Within DFT (r2SCAN), Heusler Co2MnSi in Fm-3m is found to have a largest phonon frequency in the Brillouin zone of 381 1/cm, an average phonon frequency ⟨ω⟩ of 261 1/cm, a ΘD from the first moment of the phonon DOS of 501 K, a largest gap in the vibrational density of states (VDOS) of 0 1/cm, a zero-point energy of 48.6 meV per atom and a constant-volume specific heat (Cv, 298 K) of 0.433 J g⁻¹ K⁻¹. When it is measured, the Debye temperature is 520 K (calorimetric, low-temperature specific heat).
tetragonal BaYCuFeO5 in P4mm was studied in r²SCAN+U, where its largest phonon frequency in the Brillouin zone equals 665 1/cm, its highest zone-center longitudinal optical phonon frequency equals 661 1/cm, its average phonon frequency ⟨ω⟩ equals 297 1/cm, its ΘD from the first moment of the phonon DOS equals 570 K, its largest gap in the vibrational density of states (VDOS) equals 0 1/cm and its zero-point energy equals 55.2 meV per atom.
Within DFT (r2SCAN), AgCu2MnSe4 in I-42m is found to have a largest phonon frequency in the Brillouin zone of 265 1/cm, an average phonon frequency ⟨ω⟩ of 135 1/cm, a ΘD from the first moment of the phonon DOS of 260 K, a largest gap in the vibrational density of states (VDOS) of 38 1/cm, a zero-point energy of 25.2 meV per atom and a constant-volume specific heat (Cv, 298 K) of 0.315 J g⁻¹ K⁻¹.
Within r²SCAN+U, orthorhombic K3Fe2O4 in Fdd2 is found to have a largest phonon frequency in the Brillouin zone of 668 1/cm, an average phonon frequency ⟨ω⟩ of 257 1/cm, a ΘD from the first moment of the phonon DOS of 493 K, a largest gap in the vibrational density of states (VDOS) of 103 1/cm, a zero-point energy of 47.8 meV per atom and a constant-volume specific heat (Cv, 298 K) of 0.657 J g⁻¹ K⁻¹.
monoclinic KAgP2O6 in P21/c was studied in DFT (r2SCAN), where its largest phonon frequency in the Brillouin zone equals 1314 1/cm, its highest zone-center longitudinal optical phonon frequency equals 1314 1/cm, its average phonon frequency ⟨ω⟩ equals 450 1/cm, its ΘD from the first moment of the phonon DOS equals 863 K, its largest gap in the vibrational density of states (VDOS) equals 87 1/cm and its zero-point energy equals 83.7 meV per atom.
Ti6Al2C in Fm-3m was studied in DFT (r2SCAN), where its largest phonon frequency in the Brillouin zone equals 608 1/cm, its average phonon frequency ⟨ω⟩ equals 246 1/cm, its ΘD from the first moment of the phonon DOS equals 472 K, its largest gap in the vibrational density of states (VDOS) equals 219 1/cm, its zero-point energy equals 45.8 meV per atom and its constant-volume specific heat (Cv, 298 K) equals 0.556 J g⁻¹ K⁻¹.
monoclinic Na4FeO3 in Cc was studied in r²SCAN+U, where its largest phonon frequency in the Brillouin zone equals 633 1/cm, its highest zone-center longitudinal optical phonon frequency equals 633 1/cm, its average phonon frequency ⟨ω⟩ equals 262 1/cm, its ΘD from the first moment of the phonon DOS equals 502 K, its largest gap in the vibrational density of states (VDOS) equals 123 1/cm and its zero-point energy equals 48.7 meV per atom.
monoclinic nickel metaphosphate in C2/c was studied in r²SCAN+U, where its largest phonon frequency in the Brillouin zone equals 1383 1/cm, its highest zone-center longitudinal optical phonon frequency equals 1375 1/cm, its average phonon frequency ⟨ω⟩ equals 528 1/cm, its ΘD from the first moment of the phonon DOS equals 1013 K, its largest gap in the vibrational density of states (VDOS) equals 130 1/cm and its zero-point energy equals 98.2 meV per atom.
tetragonal Ag2ScInS4 in I-4 was studied in DFT (r2SCAN), where its largest phonon frequency in the Brillouin zone equals 392 1/cm, its highest zone-center longitudinal optical phonon frequency equals 392 1/cm, its average phonon frequency ⟨ω⟩ equals 179 1/cm, its ΘD from the first moment of the phonon DOS equals 343 K, its largest gap in the vibrational density of states (VDOS) equals 34 1/cm and its zero-point energy equals 33.3 meV per atom.
Within r²SCAN+U, orthorhombic Mg3CoO4 in Cmmm is found to have a largest phonon frequency in the Brillouin zone of 673 1/cm, a highest zone-center longitudinal optical phonon frequency of 670 1/cm, an average phonon frequency ⟨ω⟩ of 374 1/cm, a ΘD from the first moment of the phonon DOS of 718 K, a largest gap in the vibrational density of states (VDOS) of 0 1/cm and a zero-point energy of 69.6 meV per atom.
Within r²SCAN+rVV10, tetragonal CdIn2GeAs4 in I-42m (remark: may be too low, without LO-TO splitting) is found to have a largest phonon frequency in the Brillouin zone of 266 1/cm.
tetragonal Ti3Si2 in P4/mbm was studied in DFT (r2SCAN), where its largest phonon frequency in the Brillouin zone equals 463 1/cm, its average phonon frequency ⟨ω⟩ equals 277 1/cm, its ΘD from the first moment of the phonon DOS equals 531 K, its largest gap in the vibrational density of states (VDOS) equals 36 1/cm, its zero-point energy equals 51.5 meV per atom and its constant-volume specific heat (Cv, 298 K) equals 0.534 J g⁻¹ K⁻¹.